Computed values

DFT (r2SCAN) predicts that CoNiRhPt (I-4m2, no. 119) has a magnetisation of 1.01 T and a spin polarisation at Fermi level of -51 %.
DFT (r2SCAN) predicts that HfFe₄As₂ (P4₂/mnm, no. 136) has a magnetisation of 1.16 T and a spin polarisation at Fermi level of -58 %.
DFT (r2SCAN) predicts that Ti₃Fe₂Zn₃ (P-62m, no. 189) has a magnetisation of 0.050 T and a spin polarisation at Fermi level of -36 %.
DFT (r2SCAN) gives Ni₃Ga₂S₂ (R-3m, no. 166) a magnetisation of 0.049 T and a spin polarisation at Fermi level of -25 %.
DFT (r2SCAN) predicts that FeCuSb (R3m, no. 160) has a magnetisation of 0.65 T and a spin polarisation at Fermi level of -26 %. In experiments on FeCuSb (P4/nmm), the saturation moment per atom is 0.5667 μB (polycrystal, 2 K, SQUID magnetometry).
DFT (r2SCAN) predicts that Eu3S2F4 (I4/mmm) has a magnetisation of 1.44 T and a spin polarisation at Fermi level of 100 %.
r²SCAN+U predicts that Mg₃Ni₃MnO₈ (R-3m, no. 166) has a magnetisation of 0.24 T.
DFT (r2SCAN) predicts that VCo₂Pt₈ (C2/m, no. 12) has a magnetisation of 0.31 T and a spin polarisation at Fermi level of -36 %.
DFT (r2SCAN) predicts that Sr₃BO₅ (I4/mcm, no. 140) has a magnetisation of 0.098 T and a spin polarisation at Fermi level of -99 %.
r²SCAN+U predicts that Mg(VO)₂(PO₄)₂ (C2, no. 5) has a magnetisation of 0.13 T.
r²SCAN+U gives BaMgTiF₇ (P2₁/c, no. 14) a magnetisation of 0.088 T.
DFT (r2SCAN) predicts that K₃NaCd₂F₉ (P-3m1, no. 164) has a magnetisation of 0.048 T and a spin polarisation at Fermi level of -100 %.
DFT (r2SCAN) predicts that ScMnRuH₆ (F-43m, no. 216) has a magnetisation of 0.65 T and a spin polarisation at Fermi level of -88 %.
r²SCAN+U predicts that MgNiCo₃O₈ (R-3m, no. 166) has a magnetisation of 0.085 T.
r²SCAN+U gives Bi₂NpO₆ (Pnnm, no. 58) a magnetisation of 0.076 T.
DFT (r2SCAN) gives Ba₉Sr₂Ca (P4/mmm, no. 123) a magnetisation of 0.010 T and a spin polarisation at Fermi level of 22 %.